Simulation summary

Q: What does PBEsol+D3(BJ) give for triclinic SnCdCu$_2$S$_2$TeSe in P1 (remark: doubtful: it includes the strain energy of another functional's geometry)?
A: The enthalpy of formation is -0.30 eV per atom.

Q: What does HSE06 hybrid DFT give for monoclinic Mg6SeSTe4 in C2/m?
A: The enthalpy of formation is -1.10 eV per atom.

Q: What does PET-OMAD-S (machine-learned potential) give for BeZn4S5 in R3m?
A: The enthalpy of formation is -0.86 eV per atom.

Task: estimate the MS2 result for reidite (ZrSiO$_4$) in I4$_1$/a (remark: doubtful: it includes the strain energy of another functional's geometry).
Answer: enthalpy of formation -3.12 eV per atom
In experiments on ZrSiO4 (I41/amd), the formation enthalpy is -3.496 eV/atom (298 K, NIST-JANAF thermochemical tables).

Q: What does DFT (PBEsol) give for monoclinic BaP$_3$ in P2$_1$/c?
A: The enthalpy of formation is -0.71 eV per atom.

Task: estimate the PET-MAD-S 1.6 (machine-learned potential) result for In3Al5P6Sb2 in R3m.
Answer: enthalpy of formation -0.43 eV per atom

Q: What does DFT (PBEsol) give for orthorhombic Mg$_4$PbSe$_5$ in Imm2?
A: The enthalpy of formation is -1.01 eV per atom.

Task: estimate the DFT (PBEsol) result for tetragonal PbCdAg$_2$Te$_4$ in I$\bar{4}$2m.
Answer: enthalpy of formation -0.10 eV per atom

Q: What does DFT (PBEsol) give for hexagonal Ru$_2$Si in P$\bar{6}$2m?
A: The enthalpy of formation is -0.33 eV per atom.

Task: estimate the DFT (PBEsol) result for trigonal ZnCdBe$_2$O$_4$ in P3m1.
Answer: enthalpy of formation -1.80 eV per atom

Q: What does vdW-DF2 give for tetragonal CdSiAs$_2$ in P$\bar{4}$m2?
A: The enthalpy of formation is 0.00 eV per atom.
When CdSiAs2 (I-42d) is measured, the formation enthalpy is -74.5 kJ/mol.

Q: What does SevenNet-l3i5+D3(BJ) (machine-learned potential) give for triclinic RuLaSr$_2$O$_6$ in P$\bar{1}$ (remark: not the ground state)?
A: The enthalpy of formation is -2.44 eV per atom.

Q: What does optB88-vdW give for cubic Ir$_3$CuY$_4$ in Im$\bar{3}$m (remark: doubtful: it includes the strain energy of another functional's geometry)?
A: The enthalpy of formation is -0.76 eV per atom.

Task: estimate the SevenNet-l3i5 (machine-learned potential) result for trigonal AlKRb$_2$F$_6$ in P$\bar{3}$m1.
Answer: enthalpy of formation -3.17 eV per atom

Task: estimate the BEEF-vdW result for TaNi6Cd in P4/mmm.
Answer: enthalpy of formation -0.16 eV per atom

Task: estimate the PET-MAD-S 1.6 (machine-learned potential) result for rhombohedral GaInPdBa in R3m.
Answer: enthalpy of formation -0.65 eV per atom

Q: What does DFT-LDA give for K4ZnSb2 in R-3m?
A: The enthalpy of formation is -0.43 eV per atom.

Q: What does MACE-MPA-0 (machine-learned potential) give for tetragonal ZnAuSc$_2$ in P4/mmm?
A: The enthalpy of formation is -0.60 eV per atom.

Task: estimate the r2SCAN meta-GGA result for rhombohedral KCsS in R$\bar{3}$m.
Answer: enthalpy of formation -1.23 eV per atom

Task: estimate the SevenNet-l3i5 (machine-learned potential) result for Ba2SiO4 in Fddd.
Answer: enthalpy of formation -2.92 eV per atom
In experiments on Ba2SiO4 (Pnma), the formation enthalpy is -3.3874 eV/atom (298 K).

Task: estimate the MS2 result for Li3AuSe2 in R-3c (remark: doubtful: it includes the strain energy of another functional's geometry).
Answer: enthalpy of formation -0.94 eV per atom

Q: What does MACE-MPA-0 (machine-learned potential) give for RuS2 in P42/mnm?
A: The enthalpy of formation is -0.26 eV per atom.
Experimentally, RuS2 (Pa-3) has a formation enthalpy of -197 kJ/mol (single crystal).

Task: estimate the HSE06 hybrid DFT result for monoclinic CuKH$_2$ in C2/m.
Answer: enthalpy of formation -0.18 eV per atom

Task: estimate the vdW-DF-cx result for monoclinic AgYSr$_2$Se$_4$ in P2/m.
Answer: enthalpy of formation -1.74 eV per atom